* Al2Cu2SeS3 (space group C2): DFT-HSE06 maximum phonon frequency at Γ (simulation cell) 438.4 cm-1, ΔH_mix relative to CuAlSe2 (I-42d) and CuAlS2 (I-42d) 5.590 meV/atom
* TiVInC (space group P63mc): DFT-r2SCAN lattice parameter along the a axis 3.074 Å, c-axis lattice parameter 13.79 Å, volumetric mass density 6.638 g/cm^3, average nearest-neighbour interatomic distance 2.278 Å
* Pb3Sr2BaSe4S2 (space group C2): DFT-PBEsol volume 29.1 A^3/atom
* GeGaAsSe (space group P3m1): r²SCAN+D3(BJ) calculated smallest valence-to-conduction band gap at the same k-point 0.821 eV
* RhSn2 (space group Fm-3m): RPA@r²SCAN heat of formation -0.44 eV/atom
* BeAl2Te3Se (space group P1), -3% uniaxial strain along [100]: DFT-r2SCAN (remark: without LO-TO splitting) highest optical phonon frequency at Γ 464 cm-1
* Ni3Rh2 (space group I4/mmm): DFT (LDA) (remark: doubtful: it includes the strain energy of another functional's geometry) heat of formation 0.10 eV/atom
* AlRh7 (space group Fm-3m): rMS-RPBEl DOS within ~0.2 eV of EF 0.927 states/eV per atom
* AgPd2W (space group P4/mmm): DFT-PBEsol bulk modulus B 198 GPa
* LuScSe2 (space group R3m): DFT-HSE06 lowest optical-branch frequency at the BZ center (negative for an imaginary mode) 124.6 cm-1
* ferruccite (NaBF4) (space group Cmcm), at a pressure of 1.5 GPa: DFT-PBEsol (remark: without LO-TO splitting) highest optical phonon frequency at Γ 1096 cm-1
* GaBiO3 (space group Cm), at a pressure of 6 GPa: DFT-HSE06 calculated band-gap energy 3.16 eV
* NiLa2C2 (space group I4/mmm): PBEsol+SOC DOS within ~0.2 eV of EF 1.057 states/eV per atom
* GaInN2 (space group Pmc21): HSEsol calculated band-gap energy 1.57 eV; vs expt.: In0.5Ga0.5N (alloy, wurtzite, P63mc): band gap 1.75 eV (film, 295 K, optical absorption)
* Co2Pt8ZnCd (space group I4/mmm): DFT-PBEsol volume 14.4 A^3/atom
* Ba4SbTe2Cl (space group I4/mmm): DFT (LDA) (remark: doubtful) electron effective mass 0.32 m_e
* AlSbO4 (space group I-4): DFT-PBEsol bulk modulus B 17 GPa
* VPt2Al (space group Fm-3m), on the lattice of VNi2Al: DFT-PBEsol (remark: doubtful: two programs disagree under PBEsol) magnetic moment per atom 0.01 μB/atom
* GaAlMgO4 (space group Cmc21): SOGGA11 calculated band-gap energy 4.12 eV
* SiSSe (space group Ima2), at a pressure of 4 GPa: HSE06+D3 lattice parameter along the a axis 5.550 Å, unit-cell parameter b 9.063 Å, c-axis lattice parameter 5.356 Å, volumetric mass density 3.430 g/cm^3, average nearest-neighbour interatomic distance 2.162 Å, minimum first-shell distance around S 2.119 Å; vs expt.: SiSSe (phase not stated) at ambient pressure: density 2.67 g/cm³ (orthorhombic, shock-synthesised, X-ray density)
* InAuTe2 (space group I-42d): DFT-PBEsol volume 32.6 A^3/atom
* CuIn5 (space group P-3m1): optB88-vdW volume 24.9 A^3/atom
* Al2Ru3Mo (space group P4/mmm): DFT-r2SCAN volume 13.8 A^3/atom
* As4SeS3Br4 (space group Cm): HSE03 calculated band-gap energy 1.87 eV